First-principles data

compound, space group, system, experimental value, method, V/N [A^3/atom]
Hf2Zr2N3, R3m, uniaxial strain ε = +1.6% along [0001], -, DFT (r2SCAN), 13.6
PbFCl-type LaSF, -, +0.5% biaxial strain parallel to (001), unstrained LaSF (P4/nmm): volume = 19.09 Å³/atom (diffraction), DFT (PBEsol), 18.5
KInS2, Pna21, +1% biaxial strain in the (100) plane, unstrained KInS2 (C2/c): volume = 27.91 Å³/atom (diffraction), DFT (PBEsol), 28.2
NaAlSiO4, I-4, -, "NaAlSiO4 (P32): volume = 13.44 Å³/atom (300 K, diffraction)", SevenNet-l3i5 (machine-learned potential), 13.8
Hf4C2AsS, P-6m2, -, -, DFT (PBEsol), 15.0
Sc6CuGa2, P-62m, -, -, MACE-MPA-0 (machine-learned potential), 20.7
C6H6INO, P21, under an applied pressure of 1.5 GPa, -, PET-OMAD-S+D3(BJ) (machine-learned potential), 9.6
gamma-MoC, P-6m2, -, -, MS2, 10.2